First-principles data

Q: What does r²SCAN give for NaLi6Ni2N3 (P-3m1, No. 164)?
A: The magnetic moment is 0.0 μB per atom.

Task: estimate the r²SCAN result for Cu3Au-type Ni3Sn.
Answer: magnetic moment 0.0 μB per atom

Task: estimate the r²SCAN result for Fe7Sn (Im-3m, No. 229).
Answer: magnetic moment 2.3 μB per atom

Q: What does r²SCAN give for BaMn4N3 (P4/mmm, No. 123)?
A: The magnetic moment is 0.0 μB per atom.

Task: estimate the r2SCAN+rVV10 result for Al2Te3 (C2/m).
Answer: magnetic moment 0.0 μB per atom

Task: estimate the HSE06 result for LiMnGaF6 (P321, No. 150).
Answer: magnetic moment 0.2 μB per atom

Q: What does r²SCAN give for CsCoPdAs2 (I-4m2, No. 119)?
A: The magnetic moment is 0.0 μB per atom.

Q: What does r²SCAN give for Hf5Fe2Cu (P3m1) (remark: the magnetic order is undecided)?
A: The magnetic moment is 0.5 μB per atom.

Q: What does r2SCAN+rVV10 give for ZnBe2Te3 (C2, No. 5)?
A: The magnetic moment is 0.0 μB per atom.

Q: What does r²SCAN give for AlRuO3 (C2/c, No. 15)?
A: The magnetic moment is 0.0 μB per atom.

Q: What does r²SCAN give for SrCuAsF7 (P-1, No. 2) (remark: the magnetic order is undecided)?
A: The magnetic moment is 0.1 μB per atom.

Q: What does r²SCAN give for MnPdGe (Pnma, No. 62) (remark: the magnetic order is undecided)?
A: The magnetic moment is 0.0 μB per atom.
Experimentally, MnPdGe (P-62m) has a net moment of 1.17 μB/atom (at 6 K).

Task: estimate the r²SCAN result for Mn7C3 (P6_3mc, No. 186).
Answer: magnetic moment 0.0 μB per atom

Q: What does r²SCAN give for CaGaSb2 (Cm, No. 8)?
A: The magnetic moment is 0.0 μB per atom.

Task: estimate the r²SCAN result for KCl4F5 (I4/m, No. 87).
Answer: magnetic moment 0.0 μB per atom

Q: What does r2SCAN+rVV10 give for Bi2Zn2Mn3In4Te8 (Pmm2, No. 25) (remark: the magnetic order is undecided)?
A: The magnetic moment is 0.0 μB per atom.

Q: What does r2SCAN+rVV10 give for BeGa2Te2 (P-3m1, No. 164)?
A: The magnetic moment is 0.0 μB per atom.

Task: estimate the r²SCAN result for Ba2GeS4 (Pnma, No. 62).
Answer: magnetic moment 0.0 μB per atom

Q: What does r²SCAN give for Cr2Si (P31m, No. 157)?
A: The magnetic moment is 0.1 μB per atom.

Task: estimate the r²SCAN result for Th3Ga2P2 (R-3m, No. 166).
Answer: magnetic moment 0.0 μB per atom

Q: What does r²SCAN give for Be3Al2C3 (P3m1, No. 156)?
A: The magnetic moment is 0.0 μB per atom.

Q: What does r2SCAN+rVV10 give for LiBi2VO6 (Cc)?
A: The magnetic moment is 0.0 μB per atom.

Q: What does r2SCAN+U give for La2CuGaO6 (R32)?
A: The magnetic moment is 0.0 μB per atom.

Q: What does r²SCAN give for YSi2N3 (Pnna, No. 52)?
A: The magnetic moment is 0.0 μB per atom.